compound; symmetry; case; theory; remark; result; experiment
Pb3ZnSSe3; Amm2, #38; at 2 GPa; DFT-PBEsol; doubtful: the gap is so narrow that the bands may be crossed or inverted; calculated minimum direct band gap 0.024 eV; -
Sc3InAlN5; R3m; -; DFT-HSE06; -; calculated minimum direct band gap 2.842 eV; -
tetragonal InTe; -; +2.4% uniaxial strain along [001], other dimensions held; HISS; -; "calculated minimum direct band gap 0.608 eV; median energy of optical excitations 3.534 eV"; unstrained InTe (tetragonal TlSe-type, I4/mcm): band gap 0.4 eV (77 K, scanning tunnelling spectroscopy)
WTeO6; P6/mmm, #191; -1.2% biaxial strain in the (11-20) plane; DFT-PBEsol; -; calculated minimum direct band gap 0.345 eV; -
Bi2GeO5; Cmc2_1, #36; -2.4% uniaxial strain along [010]; mBJ; -; calculated minimum direct band gap 3.923 eV; Bi2GeO5 (orthorhombic, Cmc21): optical gap 3.35 eV (powder, nanostructure, from absorption edge near 370 nm, nanosheet microflowers, UV-vis diffuse reflectance)
C3H9IPb; P2_1/m, #11; -; PBEsol+D3; -; calculated minimum direct band gap 3.009 eV; -
Yb4As2O; I4/mmm, #139; -; DFT-HSE06; 4f levels left out; "calculated minimum direct band gap 1.812 eV; median energy of optical excitations 5.058 eV"; -
Cu4Cd2HfSnS8; Amm2, #38; +0.8% uniaxial strain along [100]; DFT-HSE06; -; "calculated minimum direct band gap 1.680 eV; strain-induced change in total energy 0.242 meV per atom; uniaxial tensile stress (negative in compression) 0.558 GPa"; -
alpha-Bi2O3; P21/c; -; GW (G0W0 from HSE06); -; calculated minimum direct band gap 3.836 eV; Bi2O3 (β, tetragonal, P-421c): band gap 2.58 eV
Ga3In4As4Sb3; R3m, #160; at 6 GPa; DFT-HSE06; -; calculated minimum direct band gap 0.933 eV; -
SbI3; P-31m, #162; -; BEEF-vdW; -; calculated minimum direct band gap 2.059 eV; SbI3 (R-3): band gap 2.2 eV
Y6MoO12; R-3, #148; -; BLYP; -; calculated minimum direct band gap 2.562 eV; -
GaIn4AsP4; R3m, #160; -; DFT-PBEsol; -; calculated minimum direct band gap 0.406 eV; -
Zn4ScGaO7; P6_3/mmc, #194; -; DFT-r2SCAN; -; calculated minimum direct band gap 1.942 eV; -
HfZrPdS6; P1, #1; -2% biaxial strain in the (010) plane; HSE06+D3; -; "calculated minimum direct band gap 1.463 eV; strain-induced change in total energy 9.668 meV per atom; avg. in-plane stress (+ = tension) -3.680 GPa"; -
alpha-CO; -; -; DD-RSH-CAM; -; "calculated minimum direct band gap 13.00 eV; median energy of optical excitations 18.67 eV"; -
CsLaOTe; R3m, #160; -; HSEsol; -; calculated minimum direct band gap 1.384 eV; -
ZnAl2O4 spinel; Fd-3m; +2.4% biaxial strain in the (111) plane; evGW0@PBEsol; -; calculated minimum direct band gap 6.317 eV; -
PbHg2ZnTe4; I-4, #82; -; DFT-HSE06; -; "calculated minimum direct band gap 1.593 eV; orientationally averaged effective hole mass (harmonic average) 0.696 m0"; -
C12H24N2S2; P-1; -; HSE06+D3; -; calculated minimum direct band gap 3.188 eV; -
BiSb3S3Te3; Pm; -; HSE06+D3(BJ); -; calculated minimum direct band gap 0.628 eV; -
Si7Ge2Sn5; R3m; -2.4% biaxial strain in the (10-10) plane; MS1; doubtful: the gap is so narrow that the bands may be crossed or inverted; calculated minimum direct band gap 0.032 eV; -
As4GeS8; F-43m, #216; at 1.5 GPa; DFT-HSE06; -; "calculated minimum direct band gap 2.131 eV; median energy of optical excitations 4.573 eV"; -
CsKPdSi2; P-6m2, #187; -; DFT-PBEsol; -; calculated minimum direct band gap 0.480 eV; -